DFT results

Si2CGe [R3m]
functional: BLYP
electronic density of states at the Fermi level N(E$_F$): 0.223 states/eV per atom
mean Fermi velocity ⟨v$_F$⟩: 7.786 10⁵ m/s

nickel(II) sulfide(110) surface [Fm$\bar{3}$m, cubic], 9.9-Å-thick slab
functional: DFT-PBEsol
electronic density of states at the Fermi level N(E$_F$): 0.641 states/eV per atom

RuCoGa$_2$ [P4/mmm, tetragonal]
functional: DFT-PBEsol
electronic density of states at the Fermi level N(E$_F$): 0.534 states/eV per atom
mean Fermi velocity ⟨v$_F$⟩: 3.762 10⁵ m/s

tetragonal BaNi$_2$As$_2$(100) surface [I4/mmm, tetragonal], 8.2-Å-thick slab
functional: DFT-PBEsol
remark: doubtful
electronic density of states at the Fermi level N(E$_F$): 0.903 states/eV per atom

nickel
functional: WC
electronic density of states at the Fermi level N(E$_F$): 1.707 states/eV per atom
mean Fermi velocity ⟨v$_F$⟩: 2.902 10⁵ m/s
near-E$_F$ spin polarization: -79.53 %
largest atomic spin magnetic moment: 0.699 μ_B
experiment: ordered moment 0.6 μB (for Ni, reduced to saturation at 0 K)

δ′-dititanium nitride
functional: PW91
electronic density of states at the Fermi level N(E$_F$): 0.408 states/eV per atom

FeTi$_2$S$_2$Se$_2$(110) surface [C2/m, monoclinic], 9.7-Å-thick slab
functional: DFT-PBE
remark: doubtful
electronic density of states at the Fermi level N(E$_F$): 0.822 states/eV per atom

barium monosilicide [Cmcm, orthorhombic]
functional: DFT-PBE
electronic density of states at the Fermi level N(E$_F$): 0.349 states/eV per atom

ScNbC$_2$ [R$\bar{3}$m, rhombohedral]
functional: DFT-r2SCAN
electronic density of states at the Fermi level N(E$_F$): 0.135 states/eV per atom

TaTiSi$_2$, film with its surfaces parallel to the (010) planes, thickness ≈ 10 Å, indices referred to the ordered cell, V substituted for the outermost Ta
functional: DFT (LDA)
electronic density of states at the Fermi level N(E$_F$): 0.642 states/eV per atom
near-E$_F$ spin polarization: 11.00 %
largest atomic spin magnetic moment: 1.278 μ_B

TiMo(010) surface [Cmmm, orthorhombic], 11.7-Å-thick slab
functional: PW91
electronic density of states at the Fermi level N(E$_F$): 1.171 states/eV per atom

CoPdSi$_2$ [P2$_1$, monoclinic]
functional: DFT-PBEsol
electronic density of states at the Fermi level N(E$_F$): 0.442 states/eV per atom

TiSnS$_2$Se$_2$ [Cm, monoclinic], isolated sheet, layer count 2
functional: DFT (LDA)
electronic density of states at the Fermi level N(E$_F$): 0.200 states/eV per atom

cobalt monoboride(001) surface [Pnma, orthorhombic], 7.8-Å-thick slab
functional: DFT-PBE
electronic density of states at the Fermi level N(E$_F$): 0.657 states/eV per atom

NbSSe [P6$_3$mc, hexagonal]
functional: DFT (LDA)
electronic density of states at the Fermi level N(E$_F$): 0.984 states/eV per atom

Ta5Nb [P2/m], (100) surface, 11.3 Å film
functional: WC
electronic density of states at the Fermi level N(E$_F$): 1.116 states/eV per atom

1T-TiSSe
functional: rVV10
electronic density of states at the Fermi level N(E$_F$): 0.214 states/eV per atom
mean Fermi velocity ⟨v$_F$⟩: 2.908 10⁵ m/s

Hf$_2$CoNi$_3$Si$_4$ [Cm, monoclinic]
functional: DFT-r2SCAN
electronic density of states at the Fermi level N(E$_F$): 0.681 states/eV per atom

PtNiGeSi(010) surface [Pmc2$_1$, orthorhombic], 17.9-Å-thick slab
functional: DFT-PBE
electronic density of states at the Fermi level N(E$_F$): 0.475 states/eV per atom

Pt2GeSi [P21/m], (010) surface, 5.5 Å film
functional: DFT-PBEsol
remark: doubtful
electronic density of states at the Fermi level N(E$_F$): 0.444 states/eV per atom

RuCo$_2$(0001) surface [P$\bar{3}$m1, trigonal], 6.1-Å-thick slab
functional: DFT-PBE
remark: not the ground state
electronic density of states at the Fermi level N(E$_F$): 1.345 states/eV per atom
near-E$_F$ spin polarization: -23.29 %
largest atomic spin magnetic moment: 1.316 μ_B

PtRu$_2$GaAl$_2$(100) surface [Cmmm, orthorhombic], 10.6-Å-thick slab
functional: PW91
electronic density of states at the Fermi level N(E$_F$): 0.424 states/eV per atom

In3AsP2 [P4mm]
functional: DFT-r2SCAN
electronic density of states at the Fermi level N(E$_F$): 0.318 states/eV per atom

molybdenum mononitride, film with its surfaces parallel to the (11$\bar{2}$0) planes, around 7 angstroms thick, outermost molybdenum swapped out for niobium
functional: DFT-r2SCAN
electronic density of states at the Fermi level N(E$_F$): 0.540 states/eV per atom